Simulation summary

Mg5CaSe6 (C2/m), neutral vacant Se site (Va(Se)) (site 1 of 2), pure-element reservoirs, 36-atom supercell by PBEsol -> formation energy E_f 4.01 eV
SnZnSi2O7 (C2/c), neutral Zn on the Sn site (Zn(Sn)), 44 atoms per supercell by r2SCAN+D3(BJ)-ATM -> computed width of the largest electronic gap close to E_F 3.414 eV, computed HOMO-LUMO energy gap ΔE_HL 0.061 eV
In4Hf3 (P4/mbm), (110) face, slab thickness = 14.3 Å by r2SCAN -> vacuum work function 4.14 eV
CoRu4, (0001) slab, ~11 Å slab cut parallel to {111} of the cubic parent structure, with Fe occupying the outermost Ru sites by HSE06 (remark: doubtful) -> magnetic moment per atom 2.24 μ_B/atom
Zn3Pt5 (Cmmm), neutral vacant Zn site (Va(Zn)) (next to 10 Pt and 2 Zn), 32 atoms per supercell by PBEsol -> N(E) within ~0.4 eV of E_F 0.558 states/eV per atom
Al3InMg2O8 (C2/m), neutral vacant Al site (Va(Al)) (6-fold site), pure-element reservoirs, 28-atom supercell by MS0 (remark: doubtful: it includes the strain energy of another functional's geometry) -> formation energy E_f 11.47 eV
rhombohedral zinc germanate by PBEsol -> ε_s 8.6; vs experiment: static permittivity = 7.02 (polycrystal, infrared dispersion analysis)
InK4Br2Cl3 (C2/m) by PBEsol -> hole effective mass m_h* harmonically averaged over directions 0.953 m₀, energy relative to the composition-weighted average of K4InBr5 and K4InCl5 in their I4/m forms 5.705 meV per atom